DFT results

At the PBEsol level, Co$_{5}$Ni$_{3}$Pd$_{2}$ [Amm2] shows a volume of 11.4 Å³ per atom.
At the SevenNet-l3i5 (machine-learned potential) level, BaSrLa$_{2}$N$_{2}$O$_{2}$ [R3m] (R3m order with 40% unlike pairs) shows a volume of 19.2 Å³ per atom.
According to vdW-DF-C09, chalcopyrite zinc tin antimonide (+3% uniaxial strain along [100]) has a volume of 32.2 Å³ per atom.
According to r²SCAN, VHf$_{2}$TaSi$_{4}$ [Pmmm] (at 3 GPa) has a volume of 15.4 Å³ per atom.
According to PBEsol, HfNb$_{3}$Mo$_{3}$Al [R3] has a volume of 16.7 Å³ per atom.
According to r²SCAN, Ca$_{2}$Au$_{4}$Zn$_{3}$Ga [P-4m2] (-3% uniaxial strain along [110]) has a volume of 19.8 Å³ per atom.
According to PET-OMat-S (machine-learned potential), Ta$_{2}$Co$_{3}$Al [P4/mmm] has a volume of 13.3 Å³ per atom.
According to PET-OMat-S (machine-learned potential), Fe$_{3}$CoPtNi$_{7}$ [Pmm2] has a volume of 11.5 Å³ per atom.
According to r²SCAN, Cd8SSe7 [P3m1] has a volume of 28.5 Å³ per atom.
At the PBEsol level, In$_{3}$GaN$_{4}$ [Pm-3m] shows a volume of 11.9 Å³ per atom.
At the PET-OMAD-S (machine-learned potential) level, InCu$_{2}$Sb [P4/mmm] shows a volume of 19.0 Å³ per atom.
At the MACE-MPA-0 (machine-learned potential) level, LaNiO$_{3}$ [P4/mbm] shows a volume of 11.8 Å³ per atom. Experiment gives LaNiO3 (R-3c) a volume of 11.25 Å³/atom (diffraction).